1. monoclinic SrInClBr$_{2}$ [P2$_{1}$/m]: DFT-PBEsol ε$_{s}$ 12.0
2. ferroelectric orthorhombic ZrO$_{2}$: DFT (r2SCAN) ε$_{s}$ 25.8 [experiment: ZrO2 (phase not stated): static permittivity 25 (gate dielectric)]
3. ordered Ba₀.₅Ca₀.₅InAlTe₄ [No. 89], -2% biaxial strain parallel to (001): DFT (r2SCAN) ε$_{s}$ 11.9
4. RbPbIrH6 [P3m1]: DFT (r2SCAN) ε$_{s}$ 20.0
5. rhombohedral SrCaBi$_{2}$O$_{6}$ (strontium calcium bismuth oxide) [R3], (10$\bar{1}$0) biaxial strain, ε$_{∥}$ = -2.25%, ε$_{⊥}$ = 0: DFT-PBEsol ε$_{s}$ 19.7
6. monoclinic ordered Si$_{0.5}$Ge$_{0.5}$ [P2$_{1}$]: DFT (r2SCAN) ε$_{s}$ 21.7
7. Cs4SnPb3Sb4 [P3m1]: DFT-PBEsol (remark: doubtful) ε$_{s}$ 17.2
8. tetragonal CuPS$_{3}$ [P4$_{2}$/mnm], under 8 GPa: DFT (r2SCAN) ε$_{s}$ 9.5
9. orthorhombic LaTaO$_{4}$, biaxial ε$_{∥}$ = -1.2%, (010) plane: DFT-PBEsol ε$_{s}$ 40.4 [experiment: unstrained LaTaO4 (monoclinic P21/c): static permittivity 21.2 (ceramic, 300 K, infrared reflectivity fit)]
10. monoclinic Ca$_{6}$S$_{5}$Se [C2/m], under uniaxial strain of -3% in the [100] direction: DFT-PBEsol ε$_{s}$ 11.6
11. monoclinic Sr$_{2}$SiO$_{4}$ [P2$_{1}$/m], under 4 GPa: DFT (r2SCAN) ε$_{s}$ 12.8
12. trigonal CaPtWO$_{6}$ (calcium platinum tungsten oxide) [P312]: DFT (LDA) ε$_{s}$ 15.1
13. triclinic Na$_{2}$BeGeSe$_{3}$S [P1]: DFT-PBEsol ε$_{s}$ 10.5
14. hexagonal BaCaOS [P6$_{3}$mc]: DFT-PBEsol ε$_{s}$ 10.0
15. monoclinic Rb$_{2}$Zn$_{2}$OSe$_{2}$ [C2/m]: DFT-PBEsol ε$_{s}$ 10.3
16. CaCdOS [P63mc]: r2SCAN+D4 ε$_{s}$ 10.5
17. AgCd2InS4 [I-42m], -4.5% biaxial strain in the (001) plane: r2SCAN+D3(BJ)-ATM (remark: doubtful) ε$_{s}$ 9.2
18. rhombohedral Cs$_{3}$TeO$_{3}$F$_{3}$ [R3]: r2SCAN+D4 ε$_{s}$ 8.5
19. LaAgMo2O8 [I-4], at 10 GPa: DFT (r2SCAN) ε$_{s}$ 13.3
20. cubic AlNbO$_{4}$ (aluminum niobium oxide) [F$\bar{4}$3m], under 2 GPa: DFT (r2SCAN) ε$_{s}$ 3.8 [experiment: AlNbO4 (C2/m) at ambient pressure: static permittivity 12 (ceramic, at microwave frequency)]
21. rhombohedral Al$_{2}$ScGaN$_{4}$ (aluminum scandium gallium nitride) [R3m]: DFT-PBEsol ε$_{s}$ 32.1
22. rhombohedral Mg$_{2}$HfTiO$_{6}$ (magnesium hafnium titanium oxide) [R3]: DFT (r2SCAN) ε$_{s}$ 20.7
23. R-Nb$_{2}$O$_{5}$, under uniaxial strain of -2% in the [001] direction: DFT-PBEsol ε$_{s}$ 53.4 [experiment: unstrained Nb2O5 (amorphous): static permittivity 41.4 (ac value)]
24. Na2BeS2 [Ibam]: DFT (r2SCAN) ε$_{s}$ 8.5